* AuPt3 [Pm-3m]: DFT (PBEsol) density 21.02 g cm⁻³, mean nearest-neighbour distance 2.795 Å, cell parameter a 3.953 Å, average of the 12 shortest interatomic distances from the Pt site 2.795 Å
* WVN2 [R-3m]: DFT (PBE) (remark: doubtful) density 11.41 g cm⁻³, mean nearest-neighbour distance 2.101 Å, cell parameter a 2.950 Å, unit-cell parameter c 15.22 Å, average of the 6 shortest interatomic distances from the V site 2.077 Å
* AlMnY2O6 [R-3]: DFT (PBE) density 5.397 g cm⁻³, mean nearest-neighbour distance 1.984 Å, cell parameter a 5.423 Å, unit-cell parameter c 12.89 Å, average of the 3 shortest interatomic distances from the Y site 2.232 Å
* ordered Rb0.5Li0.5S [P3m1]: DFT (PBEsol) density 2.494 g cm⁻³, mean nearest-neighbour distance 2.599 Å, cell parameter a 4.779 Å, unit-cell parameter c 10.54 Å, average of the 6 shortest interatomic distances from the Rb site 3.157 Å
* HgMg5O6 [C2/m]: DFT (PBE) density 5.438 g cm⁻³, mean nearest-neighbour distance 2.101 Å, cell parameter a 13.50 Å, unit-cell edge length b 3.098 Å, unit-cell parameter c 6.277 Å, conventional unit-cell parameter β 103.5 °
* MgCaGeSe3 [P-6]: DFT (PBE) density 3.992 g cm⁻³, mean nearest-neighbour distance 2.701 Å, cell parameter a 6.957 Å, unit-cell parameter c 3.712 Å, average of the 6 shortest interatomic distances from the Mg site 2.780 Å
* Al3N2As [P3m1]: DFT (PBE) density 3.648 g cm⁻³, mean nearest-neighbour distance 1.999 Å, cell parameter a 3.322 Å, unit-cell parameter c 8.755 Å, average of the 4 shortest interatomic distances from the As site 2.388 Å
* CoIrCuTa [Pmmm]: DFT (PBE) density 15.18 g cm⁻³, mean nearest-neighbour distance 2.623 Å, cell parameter a 3.559 Å, unit-cell edge length b 3.853 Å, unit-cell parameter c 3.955 Å, average of the 12 shortest interatomic distances from the Cu site 2.681 Å
* CsLiCoF4 [P4/mmm]: DFT (PBE) (remark: not the ground state) density 3.844 g cm⁻³, mean nearest-neighbour distance 2.195 Å, cell parameter a 4.084 Å, unit-cell parameter c 7.116 Å, average of the 6 shortest interatomic distances from the Co site 2.023 Å
* PbSiSb2 [R3m]: PBE+D3(BJ) density 5.713 g cm⁻³, mean nearest-neighbour distance 2.682 Å, cell parameter a 4.154 Å, unit-cell parameter c 27.94 Å, average distance from the Sb site to its first coordination shell 2.641 Å
* ordered Sn0.5Ge0.25Si0.25Te2 [P-42m]: DFT-LDA density 6.126 g cm⁻³, mean nearest-neighbour distance 2.672 Å, cell parameter a 6.694 Å, unit-cell parameter c 8.221 Å, average distance from the Te site to its first coordination shell 2.944 Å
* GePbCSn [Pmm2]: DFT (PBE) density 6.959 g cm⁻³, mean nearest-neighbour distance 2.392 Å, cell parameter a 3.644 Å, unit-cell edge length b 4.292 Å, unit-cell parameter c 6.263 Å, average of the 2 shortest interatomic distances from the Pb site 2.447 Å
* stannite SnCoCu2S4: DFT (PBEsol) (remark: not the ground state) density 4.818 g cm⁻³, mean nearest-neighbour distance 2.252 Å, cell parameter a 5.342 Å, unit-cell parameter c 10.46 Å, average of the 4 shortest interatomic distances from the Co site 2.203 Å [experiment: density 4.56 g/cm³ (tetragonal, calculated from lattice parameters, X-ray), a = 5.402, c = 10.805 Å (stannite, 300 K)]
* Fe17Th2 [R-3m]: DFT (PBEsol) density 9.722 g cm⁻³, mean nearest-neighbour distance 2.437 Å, cell parameter a 8.276 Å, unit-cell parameter c 12.21 Å, average distance from the Fe site to its first coordination shell 2.494 Å [experiment: a = 8.578, c = 12.476 Å (diffraction)]
* Sn2HfSr3O9 [Cmmm]: DFT (r2SCAN) density 6.708 g cm⁻³, mean nearest-neighbour distance 2.199 Å, cell parameter a 5.762 Å, unit-cell edge length b 17.29 Å, unit-cell parameter c 4.090 Å, average of the 6 shortest interatomic distances from the Sn site 2.037 Å
* kagome FeGe, ferromagnetic (0001) planes stacked antiferromagnetically: DFT (PBEsol) density 7.733 g cm⁻³, mean nearest-neighbour distance 2.443 Å
* KEuHfNbO6 [F-43m]: DFT (PBEsol) density 7.016 g cm⁻³, mean nearest-neighbour distance 2.165 Å, cell parameter a 8.086 Å, average of the 6 shortest interatomic distances from the Nb site 1.982 Å
* rock-salt CdTe: DFT (PBE) density 7.002 g cm⁻³, mean nearest-neighbour distance 3.053 Å, cell parameter a 6.106 Å, average of the 6 shortest interatomic distances from the Cd site 3.053 Å [experiment: CdTe (cubic, F-43m): density 5.86 g/cm³]
* CuSe [Pmmn]: r²SCAN+D3(BJ) density 6.624 g cm⁻³, mean nearest-neighbour distance 2.400 Å, cell parameter a 2.819 Å, unit-cell edge length b 3.920 Å, unit-cell parameter c 6.465 Å, average of the 4 shortest interatomic distances from the Se site 2.520 Å [experiment: CuSe (klockmannite, P63/mmc): density 5.99 g/cm³ (natural mineral)]
* LaAu2Si2 [I4/mmm]: DFT (PBE) density 9.865 g cm⁻³, mean nearest-neighbour distance 2.651 Å, cell parameter a 4.384 Å, unit-cell parameter c 10.32 Å, average of the 4 shortest interatomic distances from the Au site 2.597 Å [experiment: a = 4.337, c = 10.18 Å (ThCr2Si2 type, X-ray powder diffraction)]
* FeSi-type RuSi: DFT (r2SCAN) density 8.219 g cm⁻³, mean nearest-neighbour distance 2.380 Å, cell parameter a 4.708 Å, average of the 7 shortest interatomic distances from the Ru site 2.530 Å [experiment: density 8.3 g/cm³ (cubic, T^4), a = 4.703 Å (FeSi type)]
* Tl6NbAsSe8 [P-43m], -2% biaxial strain in the (001) plane: DFT (PBE) density 6.680 g cm⁻³, mean nearest-neighbour distance 2.716 Å, shortest Se–neighbor distance in the first coordination shell 2.374 Å, longest Se–X distance (X = first-shell neighbor) 2.418 Å, (001) out-of-plane strain 1.231 %
* VS2 [R-3m]: rev-vdW-DF2 density 3.717 g cm⁻³, mean nearest-neighbour distance 2.342 Å, cell parameter a 3.157 Å, unit-cell parameter c 17.86 Å, average of the 6 shortest interatomic distances from the V site 2.342 Å
* Cu2MgO3 [Cmc21]: DFT (PBEsol) density 4.818 g cm⁻³, mean nearest-neighbour distance 1.938 Å, cell parameter a 9.467 Å, unit-cell edge length b 5.509 Å, unit-cell parameter c 5.271 Å, average of the 4 shortest interatomic distances from the Cu site 1.942 Å
* NiLaSi [I41md]: DFT-LDA density 6.478 g cm⁻³, mean nearest-neighbour distance 2.546 Å, cell parameter a 4.116 Å, unit-cell parameter c 13.66 Å, average of the 3 shortest interatomic distances from the Ni site 2.327 Å [experiment: a = 4.178, c = 14.066 Å (powder XRD)]
* MoO2 [I4/m]: DFT (PBE) density 4.870 g cm⁻³, mean nearest-neighbour distance 2.009 Å, cell parameter a 10.45 Å, unit-cell parameter c 3.197 Å, minimum Mo–neighbor distance d_min 1.988 Å [experiment: MoO2 (rutile-type): density 6.47 g/cm³]
* Pb [Fm-3m]: DFT (PBEsol) density 11.46 g cm⁻³, mean nearest-neighbour distance 3.488 Å, cell parameter a 4.933 Å, average of the 12 shortest interatomic distances from the Pb site 3.488 Å [experiment: density 11.4 g/cm³ (fcc, 298 K), a = 4.949 Å (fcc)]
* antiperovskite SnCa3O [Pm-3m], (001)-plane biaxial strain: +0.75%: DFT (PBE) density 3.699 g cm⁻³, mean nearest-neighbour distance 2.624 Å, shortest O–neighbor distance in the first coordination shell 2.409 Å, longest O–X distance (X = first-shell neighbor) 2.437 Å, (001) out-of-plane strain -0.437 %
* ordered Hf0.5Ti0.5Se2 [Cmmm], under 6 GPa: DFT (r2SCAN) density 6.592 g cm⁻³, mean nearest-neighbour distance 2.515 Å, minimum Ti–neighbor distance d_min 2.476 Å
* Er [Fm-3m]: DFT (PBEsol) (remark: not the ground state) density 9.142 g cm⁻³, mean nearest-neighbour distance 3.502 Å, cell parameter a 4.953 Å, average of the 12 shortest interatomic distances from the Er site 3.502 Å [experiment: Er (P63/mmc): density 9066 kg/m³ (298 K)]
* AgRu2Rh [P3m1]: DFT (PBEsol) density 12.04 g cm⁻³, mean nearest-neighbour distance 2.615 Å, cell parameter a 2.718 Å, unit-cell parameter c 8.899 Å, average of the 12 shortest interatomic distances from the Ru site 2.684 Å
* In2PN [P-4m2]: DFT (PBE) density 5.471 g cm⁻³, mean nearest-neighbour distance 2.326 Å, cell parameter a 3.896 Å, unit-cell parameter c 5.491 Å, average of the 4 shortest interatomic distances from the N site 2.263 Å